Calculated properties

Q: What does linear response in PBEsol give for Th2CN (R-3m)?
A: The electron-phonon coupling constant λ is 0.52.

Task: estimate the linear response in r2SCAN result for CaSiH (R-3m).
Answer: electron-phonon coupling constant λ 0.29

Task: estimate the linear response in PBEsol result for MgLi3Si2 (R3m).
Answer: electron-phonon coupling constant λ 0.27

Q: What does linear response in PBEsol give for NbLiSiAs (P4/nmm)?
A: The electron-phonon coupling constant λ is 0.37.

Task: estimate the linear response in PBEsol result for Co4ScLaB4 (P4/mmm).
Answer: electron-phonon coupling constant λ 0.22

Task: estimate the linear response in r2SCAN result for D022-Ga3Ti.
Answer: electron-phonon coupling constant λ 0.23

Q: What does linear response in PBEsol give for pyrite-type RhSe2?
A: The electron-phonon coupling constant λ is 1.02.

Q: What does linear response in PBEsol give for CdAu2Zr (Fm-3m)?
A: The electron-phonon coupling constant λ is 0.51.

Q: What does linear response in PBEsol give for SnPtLu (P-62m)?
A: The electron-phonon coupling constant λ is 0.28.

Q: What does linear response in PBEsol give for PbAl5Ba5 (P-6m2)?
A: The electron-phonon coupling constant λ is 0.39.

Q: What does linear response in PBEsol give for Tl2LuLi (Fm-3m)?
A: The electron-phonon coupling constant λ is 0.26.

Q: What does linear response in PBEsol give for Sn2Lu (Cmcm)?
A: The electron-phonon coupling constant λ is 0.43.

Q: What does linear response in PBEsol give for Cu2Ac2Se (R-3m)?
A: The electron-phonon coupling constant λ is 0.44.

Task: estimate the linear response in r2SCAN result for TbSc4S5 (C2/m).
Answer: electron-phonon coupling constant λ 0.84

Task: estimate the linear response in PBEsol result for Bi2Pt (P-3m1).
Answer: electron-phonon coupling constant λ 1.11

As measured, Pd2CaP2 (I4/mmm) has an electron–phonon coupling constant of 0.46 (single crystal, by McMillan's formula).
Q: What does linear response in PBEsol give for Pd2CaP2 (I4/mmm)?
A: The electron-phonon coupling constant λ is 0.42.

Q: What does linear response in PBEsol give for BeScSi (P4/nmm)?
A: The electron-phonon coupling constant λ is 0.41.

Q: What does linear response in PBEsol give for Bi2PbRa2 (Immm)?
A: The electron-phonon coupling constant λ is 0.89.

Q: What does linear response in PBEsol give for AcLa3Te2 (I4mm)?
A: The electron-phonon coupling constant λ is 0.75.

Task: estimate the linear response in PBEsol result for AgS2 (Pa-3).
Answer: electron-phonon coupling constant λ 0.63

Q: What does linear response in PBEsol give for AlTi3H (Pm-3m)?
A: The electron-phonon coupling constant λ is 0.57.

Task: estimate the linear response in PBEsol result for Ti3ScN4 (I4/mmm).
Answer: electron-phonon coupling constant λ 0.55

Task: estimate the linear response in PBEsol result for Pb4MgLi3 (Im-3m).
Answer: electron-phonon coupling constant λ 0.85

Task: estimate the linear response in PBEsol result for ZnIr2Sc (Fm-3m).
Answer: electron-phonon coupling constant λ 0.31